DFT results

1. beta-TaNO, +1.6% equibiaxial strain in (010), other strain components zero: HSE06@PBE calculated energy gap 3.26 eV; vs experimental value: unstrained TaNO (P21/c): band gap 2.4 eV (powder, diffuse reflectance)
2. Mg4HfSnSi2N8 (No. 1): revTPSS calculated energy gap 2.55 eV
3. ZrSnS4 (No. 10), +1% axial strain in the [001] direction: rVV10 calculated energy gap 0.00 eV
4. GeSiO4 (No. 31): LDA calculated energy gap 2.76 eV
5. Al3B5N8 (No. 25): LAK calculated energy gap 3.45 eV
6. LiBiHfTiO6 (F-43m), at 12 GPa: HSEsol calculated energy gap 2.59 eV
7. LiMnBi2 (No. 129): PW91 (remark: not the ground state) calculated energy gap 0.00 eV
8. Ti3Ir3Ge2Si (No. 143), in the Ti3Co3Ge2Si lattice: r²SCAN calculated energy gap 0.00 eV
9. SrTl (No. 221), in the SrHg lattice: PBEsol calculated energy gap 0.00 eV
10. Cd3ZnTe4 (Cm), -1.5% biaxial strain in the (001) plane: LDA calculated energy gap 0.78 eV
11. AsTaO4 (No. 65), in the SbTaO4 lattice: PBEsol calculated energy gap 1.33 eV
12. ferroelectric LiTaO3 (No. 161): LDA calculated energy gap 3.76 eV; vs experimental value: band gap 4.6 eV